DFT results

At the HSE level, ZnPdYSi2 (space group I-4m2) shows a density of states within about 0.2 eV of the Fermi level of 0.170 states/eV per atom.

At the GGA-PBEsol level, Sc2As (space group P-62m) (remark: doubtful: the average over energy may be far from the value at the Fermi level itself, and can even change the other way) shows a density of states within about 0.2 eV of the Fermi level of 1.241 states/eV per atom.

According to LDA (VWN), AlMn2Mo (space group Fm-3m) (-4.5% biaxial strain in the (001) plane) has a density of states within about 0.2 eV of the Fermi level of 1.139 states/eV per atom, a mean Fermi velocity of 2.137 10⁵ m/s, a spin polarisation near the Fermi level of -36.73 % and a largest spin moment on one atom of 0.971 μB.

According to r²SCAN, Sn5Sr (space group P6/mmm) (on the lattice of SrIn5) has a density of states within about 0.2 eV of the Fermi level of 0.443 states/eV per atom.

According to TM, MnBaGe (space group P4/nmm) (-3% biaxial strain in the (100) plane) has a density of states within about 0.2 eV of the Fermi level of 0.920 states/eV per atom, a spin polarisation near the Fermi level of -32.10 % and a largest spin moment on one atom of 3.599 μB. Experimentally, unstrained MnBaGe (P4/nmm) has an ordered moment of 3.7 μB (for Mn, by neutron diffraction).

According to r²SCAN+rVV10, In4Ag2Ni (space group R-3m) has a density of states within about 0.2 eV of the Fermi level of 0.409 states/eV per atom.

According to HSE, Bi2La3Se (space group Immm) (on the lattice of La3Bi2Te) has a density of states within about 0.2 eV of the Fermi level of 0.304 states/eV per atom.

According to r²SCAN+SOC, AgAuPdCa (space group I-4m2) has a density of states within about 0.2 eV of the Fermi level of 0.252 states/eV per atom and a mean Fermi velocity of 8.891 10⁵ m/s.

At the vdW-DF-C09 level, AlGaNAs (space group Pmn21) (on the lattice of GaAlNP) shows a density of states within about 0.2 eV of the Fermi level of 0.087 states/eV per atom.

According to HISS, bct In (+2% uniaxial strain along [001], other dimensions held) has a density of states within about 0.2 eV of the Fermi level of 0.359 states/eV per atom and a mean Fermi velocity of 18.18 10⁵ m/s.

At the optB88-vdW level, CoScC2 (space group Amm2) shows a density of states within about 0.2 eV of the Fermi level of 0.404 states/eV per atom and a mean Fermi velocity of 2.618 10⁵ m/s.

According to r²SCAN, Al3Au2IrTi2Hf (space group Amm2) has a density of states within about 0.2 eV of the Fermi level of 0.567 states/eV per atom.

At the HSE level, MgRuPdIn (space group F-43m) shows a density of states within about 0.2 eV of the Fermi level of 0.310 states/eV per atom and a mean Fermi velocity of 7.622 10⁵ m/s.

At the GGA-PBEsol level, Sn4NiIr (space group P4/mmm) (on the lattice of CoNiSn4) shows a density of states within about 0.2 eV of the Fermi level of 0.286 states/eV per atom, a Drude plasma energy (mean over directions) of 5.162 eV, a Drude plasma energy (in the basal plane) of 5.342 eV, a Drude plasma energy (along c) of 4.781 eV, a resistivity times mean free path, ρλ (mean over directions) of 16.43 10⁻¹⁶ Ω m² and a resistivity times mean free path, ρλ (in the basal plane) of 15.14 10⁻¹⁶ Ω m².

At the WC level, Sc4PSe3 (space group Pm-3m) (-2% biaxial strain in the (111) plane) (remark: doubtful) shows a density of states within about 0.2 eV of the Fermi level of 0.448 states/eV per atom.

According to GGA-PBEsol, Ag2Ni3Ba (space group P6/mmm) has a density of states within about 0.2 eV of the Fermi level of 0.947 states/eV per atom, a shear modulus (Hill average) of 43.84 GPa, a Young's modulus (Hill average) of 114.9 GPa, an elastic constant C11 of 146.6 GPa, an elastic constant C12 of 72.53 GPa and an elastic constant C13 of 68.46 GPa.